| formula | space group | system | method | remark | result | measured |
|---|---|---|---|---|---|---|
| rhombohedral HgS4Te2Zn5 | R3 | - | PET-OMat-S (machine-learned potential) | - | lowest optical phonon at the zone centre (negative if imaginary) 38.16 cm⁻¹ | - |
| cubic Cs2F6NNa | Fm-3m | - | DFT-PBEsol | - | formation energy -1.58 eV/atom | - |
| tetragonal gold germanide (Au8Ge) | I4/mmm | - | DFT-PBEsol | doubtful | density of states within about 0.2 eV of the Fermi level 0.325 states/eV per atom | - |
| NiAg | Pmma | - | DFT-PBEsol | - | volume 13.5 Å³/atom | - |
| orthorhombic vanadium germanide (VGe2) | Pnma | - | DFT-PBEsol | - | reflectance at 589 nm 48.58 %; refractive index at 589 nm 4.482; extinction coefficient at 589 nm 2.194; refractive index at 193 nm 1.240; extinction coefficient at 193 nm 3.171 | - |
| orthorhombic F3PS | Pnma | - | r²SCAN+D3(BJ) | - | theoretical band gap 3.38 eV | - |
| rock-salt VN | Fm-3m | on the lattice of TiN | DFT-PBEsol | - | magnetic moment 0.00 μB/atom | - |
| trigonal ruthenium gold fluoride (RuAuF6) | P-31c | - | SevenNet-0 (machine-learned potential) | - | elastic constant C11 29.37 GPa; elastic constant C12 18.56 GPa; elastic constant C13 17.56 GPa; elastic constant C33 30.50 GPa; elastic constant C44 -0.51 GPa | - |
| UNiP2 | P4/nmm | - | PET-OMat-S (machine-learned potential) | - | shear modulus (Hill average) 74.22 GPa; Young's modulus (Hill average) 188.1 GPa; elastic constant C11 231.8 GPa; elastic constant C12 80.76 GPa; elastic constant C13 96.65 GPa; elastic constant C33 201.9 GPa | - |
| rhombohedral GeIn2O6Zn | R3 | under uniaxial strain of -2.4% in the [0001] direction, other dimensions fixed | evGW0@r²SCAN | - | theoretical band gap 3.63 eV | - |
| trigonal S4Sn3Te4V | P3m1 | - | DFT-HSE06 | - | theoretical band gap 0.00 eV | - |
| rhombohedral scandium tungsten oxide (Sc6WO12) | R-3 | - | DFT-HSE06 | - | lattice constant a 9.256 Å; lattice constant c 8.738 Å; density 4.960 g/cm³; mean distance to the nearest neighbour 1.994 Å; shortest distance from O to its first shell of neighbours 1.916 Å; longest distance from O to its first shell of neighbours 2.216 Å | a = 9.321, c = 8.82 Å (diffraction) |